First-principles data

LaSO (Cmce) was studied in PET-MAD-S 1.6+D3(BJ) (machine-learned potential), where its mean atomic volume equals 19.1 Å³ per atom. When it is measured, the volume is 19.43 Å³/atom (diffraction). Within MACE-MPA-0 (machine-learned potential), Li4Mg4AsP3 (No. 215) is found to have a mean atomic volume of 18.4 Å³ per atom. Hf2TiSe6 (No. 148) was studied in PBE+D3(BJ), where its mean atomic volume equals 23.0 Å³ per atom. Within SevenNet-0 (machine-learned potential), ZrRuO4 (I41md) is found to have a mean atomic volume of 12.1 Å³ per atom. Within r2SCAN, PdCoO2 delafossite is found to have a mean atomic volume of 10.2 Å³ per atom. BiPbP12 (No. 2) was studied in PBEsol, where its mean atomic volume equals 18.5 Å³ per atom. Within PET-OMat-S (machine-learned potential), GeSi3C3Sn (P3m1) is found to have a mean atomic volume of 14.2 Å³ per atom. Within optB88-vdW, CdHg3Te4 (No. 215) is found to have a mean atomic volume of 37.2 Å³ per atom. Ti2SnO6 (No. 21) was studied in WC, where its mean atomic volume equals 20.9 Å³ per atom. beta-InSe (No. 194) was studied in r2SCAN+D3(BJ), where its mean atomic volume equals 29.7 Å³ per atom. Within LAK, In2Al2AsSb3 (Amm2) is found to have a mean atomic volume of 32.0 Å³ per atom. Within r2SCAN, Hf4ZrC4N (No. 44) is found to have a mean atomic volume of 12.4 Å³ per atom. Within PBE, PbGeSi10 (No. 1) is found to have a mean atomic volume of 22.0 Å³ per atom. Within WC, CaF2 (Fm-3m) is found to have a mean atomic volume of 13.2 Å³ per atom. In experiments on it, the volume is 13.50 Å³/atom (100 K, diffraction). Cd2Zn2S3Te (No. 6) was studied in PET-MAD-S 1.6 (machine-learned potential), where its mean atomic volume equals 24.5 Å³ per atom. Within PET-OMAD-S (machine-learned potential), fluorite CdF2 is found to have a mean atomic volume of 13.1 Å³ per atom. As measured, CdF2 (Fm-3m) has a volume of 13.03 Å³/atom (diffraction). Within SevenNet-l3i5 (machine-learned potential), NbMo (No. 65) is found to have a mean atomic volume of 17.0 Å³ per atom. CsPbBr3 (No. 140) was studied in LDA, where its mean atomic volume equals 37.0 Å³ per atom. Experimentally, CsPbBr3 (Pnma) has a volume of 39.83 Å³/atom (diffraction). Within PW91, rock-salt InN (No. 225) is found to have a mean atomic volume of 13.0 Å³ per atom. When InN (P63mc) is measured, the volume is 15.39 Å³/atom (diffraction). rock-salt ZrN (Fm-3m) was studied in PBE, where its mean atomic volume equals 12.1 Å³ per atom. As measured, it has a volume of 11.99 Å³/atom (diffraction). CsRbTl2Bi4O8 (No. 5) was studied in PBE, where its mean atomic volume equals 24.7 Å³ per atom. Ti2GeSi3 (No. 5) was studied in SevenNet-0 (machine-learned potential), where its mean atomic volume equals 14.7 Å³ per atom. Within MACE-MPA-0 (machine-learned potential), Mg4SiGe (No. 123) is found to have a mean atomic volume of 21.5 Å³ per atom. Zn2GeSiN4 (No. 7) was studied in PBEsol, where its mean atomic volume equals 10.8 Å³ per atom. LaYO3 (No. 156) was studied in PBEsol, where its mean atomic volume equals 14.7 Å³ per atom. Within r2SCAN, pyrite-type PdS2 (No. 205) is found to have a mean atomic volume of 17.3 Å³ per atom. As measured, PdS2 (Pbca) has a volume of 18.99 Å³/atom (diffraction). HZn2PO5 (P-1) was studied in LDA, where its mean atomic volume equals 10.3 Å³ per atom. Experiment gives HZn2PO5 (P-1) a volume of 10.82 Å³/atom (diffraction). MgSnAs2 (No. 160) was studied in PBE, where its mean atomic volume equals 28.6 Å³ per atom. Ge2Sb2Te5 (No. 8) was studied in PET-OMAD-S (machine-learned potential), where its mean atomic volume equals 29.8 Å³ per atom. Na3LiH4 (Pm-3m) was studied in r2SCAN+D3(BJ)-ATM, where its mean atomic volume equals 12.2 Å³ per atom. Co4IrPtNi2Si8 (No. 8) was studied in PBEsol, where its mean atomic volume equals 12.3 Å³ per atom. SrPd2As2 (No. 129) was studied in PBE, where its mean atomic volume equals 20.5 Å³ per atom.